Computed values

orthorhombic In2BN3 (Cmc21, orthorhombic)
functional: PET-OMAD-S+D3(BJ) (machine-learned potential)
mean atomic volume: 11.1 A^3/atom

AuSbF2Br2 (P4mm)
functional: PBE+D3
density of states within about 0.2 eV of the Fermi energy: 0.142 states/eV per atom

rhombohedral Al2S3 (R-3c, rhombohedral)
functional: LDA
calculated lowest direct band-gap energy E_dir: 2.589 eV
expt.: Al2S3 (P61): band gap 4.1 eV

monoclinic Ti2CoPtSi2 (P21/m, monoclinic)
functional: SevenNet-0 (machine-learned potential)
formation enthalpy: -0.95 eV/atom

Fe3AlO6 (R3)
functional: rigid-ion Morse (force field)
elastic modulus C44: 122.0 GPa
ν (Hill average): 0.286
polycrystalline longitudinal sound velocity: 8.736 km/s
vt (polycrystal): 4.781 km/s
elastic-constant Debye temperature TD: 758.0 K

rhombohedral Sc2O3 (R-3c, rhombohedral), ε_[1-100] = -2%, uniaxial
functional: rigid-ion Morse (force field)
remark: without LO-TO splitting
highest optical phonon frequency at Γ: 766 cm^-1
expt.: unstrained Sc2O3 (Ia-3): highest zone-centre phonon 669 cm⁻¹ (powder, Raman)

Fe3CoPtNi (P4mm)
functional: PBEsol
formation enthalpy: 0.01 eV/atom

monoclinic NiTi2S4 (C2/m, monoclinic)
functional: PET-OMat-S (machine-learned potential)
formation enthalpy: -1.14 eV/atom

cubic KAgO (F-43m, cubic)
functional: HSE06
calculated VBM–CBM gap: 0.90 eV

orthorhombic WMo2VTe8 (Pmm2, orthorhombic)
functional: LDA
remark: doubtful
density of states within about 0.4 eV of the Fermi energy: 0.299 states/eV per atom

hexagonal Ti3Ir3GeSi2 (P-62m, hexagonal)
functional: PBEsol
density of states within about 0.2 eV of the Fermi energy: 0.686 states/eV per atom

YAg2P2 (I4/mmm)
functional: PBEsol
density of states within about 0.2 eV of the Fermi energy: 0.381 states/eV per atom

tetragonal WIrO6 (P4/mmm, tetragonal)
functional: SCAN
calculated VBM–CBM gap: 0.00 eV

HfN (P63/mmc)
functional: rSCAN
density of states within about 0.2 eV of the Fermi energy: 0.317 states/eV per atom
Fermi velocity averaged over the Fermi surface: 6.331 10⁵ m/s

ZrNBr, sheet, +1% biaxial strain in its plane
functional: SevenNet-l3i5+D3(BJ) (machine-learned potential)
energy relative to the unstrained structure: 2.284 meV atom⁻¹
average in-plane stress (tensile positive): 1.458 N/m

monoclinic LaYSc2O6 (Cm, monoclinic), ε_[100] = +2.25%, uniaxial
functional: r2SCAN
mean atomic volume: 13.5 A^3/atom

Mg2GeSiN4 (P21), -1% biaxial strain in the (010) plane
functional: PBEsol
mean atomic volume: 11.0 A^3/atom

alpha-Hf
functional: rSCAN
density of states within about 0.2 eV of the Fermi energy: 0.665 states/eV per atom
Fermi velocity averaged over the Fermi surface: 4.617 10⁵ m/s

GaAlAsSb (R3m)
functional: PBE+D4
formation enthalpy: -0.18 eV/atom

T2-MgAl2C2 (P-3m1)
functional: revPBE+D3(BJ)
mean atomic volume: 11.1 A^3/atom
expt.: volume 11.49 Å³/atom (298 K, diffraction)

monoclinic InGa3N4 (Pm, monoclinic)
functional: GFN1-xTB (tight binding)
mean atomic volume: 13.9 A^3/atom

TiNbMoAl (F-43m)
functional: PET-OMat-S (machine-learned potential)
mean atomic volume: 16.5 A^3/atom

L12 AgAu3 (Pm-3m, cubic), (001) biaxial strain, ε = +1.5%
functional: BLYP
mean atomic volume: 19.8 A^3/atom

orthorhombic Sn9Pb3O16 (C222, orthorhombic)
functional: PW91
remark: doubtful: the gap is so narrow that the bands may be inverted
effective mass of electrons: 0.26 mₑ

SnSi3Ge4 (P3m1), +1.2% biaxial strain in the (0001) plane
functional: GFN1-xTB (tight binding)
energy relative to the unstrained structure: 3.050 meV atom⁻¹
half-trace of the in-plane stress tensor (compression negative): 1.644 GPa

tetragonal In2PN (P-4m2, tetragonal)
functional: MACE-MPA-0+D3(BJ) (machine-learned potential)
mean atomic volume: 19.9 A^3/atom

rhombohedral SrTi2HfO6 (R32, rhombohedral)
functional: optB88-vdW
total magnetic moment per atom: 0.15 μ_B/atom

Sn2PtS5Se, freestanding sheet
functional: PBE
remark: doubtful
harmonic mean of the directional hole effective masses: 2.863 mₑ

PtS2, freestanding sheet, biaxial strain ε∥ = +1%
functional: PBE+SOC
harmonic mean of the directional hole effective masses: 0.885 mₑ

rhombohedral Ti4Co7Ge3Si3 (R3m, rhombohedral)
functional: LDA
remark: doubtful: it includes the strain energy of another functional's geometry
formation enthalpy: -0.74 eV/atom

tetragonal LaYCr2O6 (P4/mmm, tetragonal)
functional: SevenNet-0 (machine-learned potential)
remark: not the ground state; without LO-TO splitting
highest optical phonon frequency at Γ: 696 cm^-1

glaserite-type K3NaCr2O8, ε_[0001] = +2%, uniaxial
functional: SevenNet-0 (machine-learned potential)
mean atomic volume: 17.0 A^3/atom
expt.: unstrained K3NaCr2O8 (P-3m1): volume 15.97 Å³/atom (diffraction)